Computed values

MS2 run on half-Heusler SnNiTi [F4̄3m], at a pressure of 7.5 GPa finished: volume = 16 Å³ per atom [expt.: SnNiTi (F-43m) at ambient pressure: volume 17.44 Å³/atom (diffraction)]
MACE-MPA-0 (machine-learned potential) run on Au finished: volume = 18 Å³ per atom [expt.: volume 16.96 Å³/atom (diffraction)]
LDA run on NiH [Fm3̄m] finished: volume = 6 Å³ per atom
GFN1-xTB (tight binding) run on InP, at a pressure of 1.5 GPa finished: volume = 26 Å³ per atom [expt.: InP (F-43m) at ambient pressure: volume 25.27 Å³/atom (diffraction)]
PBE run on ZnSe finished: volume = 24 Å³ per atom [expt.: volume 22.76 Å³/atom (diffraction)]
MACE-MPA-0 (machine-learned potential) run on SnGaSrH [P3m1] finished: volume = 22 Å³ per atom [expt.: volume 22.59 Å³/atom (diffraction)]
MACE-MPA-0 (machine-learned potential) run on AgCl [P6₃mc] finished: volume = 28 Å³ per atom [expt.: AgCl (Fm-3m): volume 21.33 Å³/atom (diffraction)]
LDA run on VW [Pm-3m] finished: volume = 14 Å³ per atom
LDA run on Al₃Cu₂Ru [P4/mmm] finished: volume = 13 Å³ per atom
PBEsol run on AlN [F4̄3m] finished: volume = 10 Å³ per atom [expt.: AlN (P63mc): volume 10.43 Å³/atom (diffraction)]
r2SCAN run on MoWC [I4₁md] finished: volume = 12 Å³ per atom
PET-MAD-S 1.6+D3(BJ) (machine-learned potential) run on KNO₃ [R3m], at a pressure of 4 GPa finished: volume = 13 Å³ per atom [expt.: KNO3 (R3m) at ambient pressure: volume 15.53 Å³/atom (298 K, diffraction)]